At the AM05 level, hcp Ru (P63/mmc) shows a calculated band gap of 0.00 eV. Experimentally, Ru (P63/mmc) has a band gap of 0 eV (a metal, no gap).